DFT results

We ran r2SCAN on orthorhombic NaTa3O8 (Ibam, #72) and found that its EFG Vzz (Na) is 0.61 ×10²¹ V/m², its electric field gradient asymmetry η at the sodium nucleus is 0.99, its absolute value of the nuclear quadrupole coupling constant of sodium is 1.54 MHz and its max. NQR freq. (Na) is 0.888 MHz.
We ran r2SCAN on tetragonal PtCu2 (I4_1/amd, #141) and found that its L* (CIELAB colour) is 84, its a* is 0.00, its CIE b* is 5 and its CIELAB chroma C* is 5.
We ran r2SCAN on tetragonal MgIr4Ge6 (I-42m, #121) and found that its ε2 at 0.5 eV excluding the intraband (Drude) term is 16, its ε2 at 0.75 eV excluding the intraband (Drude) term is 17, its ε2 at 1 eV excluding the intraband (Drude) term is 13, its ε2 at 1.25 eV excluding the intraband (Drude) term is 11, its ε2 at 1.5 eV excluding the intraband (Drude) term is 11 and its ε2 at 2 eV excluding the intraband (Drude) term is 11.
When monoclinic SmTb2YN4 (P2/m, #10) is calculated with r2SCAN, the V/N is 15.2 Å³ per atom.
We ran r2SCAN on Au4In2Sn (R-3m) and found that its ε2 at 3 eV excluding the intraband (Drude) term is 5.8 and its ε2 at 5 eV excluding the intraband (Drude) term is 3.7.
We ran r2SCAN on Sc6Rh5Zn (Immm) and found that its real part of the dielectric function at 633 nm is -4.8 and its imaginary part of the relative permittivity at 633 nm is 8.9.
We ran r2SCAN on the 99Ru Mössbauer effect in tetragonal Ca2RuIr3Si4 (P-4m2, #115) and found that its Ru IS vs. Ru metal is -0.32 mm/s, its Mössbauer quadrupole coupling of ruthenium is 0.66 mm/s, its EFG Vzz (Ru) is 8.58 ×10²¹ V/m² and its electric field gradient asymmetry η at the ruthenium nucleus is 0.00.
When hcp Au (P63/mmc) is calculated with r2SCAN, the bulk modulus B is 153 GPa. When Au (Fm-3m) is measured, the bulk modulus is 172.5 GPa (single crystal, 300 K, ultrasonic pulse-echo).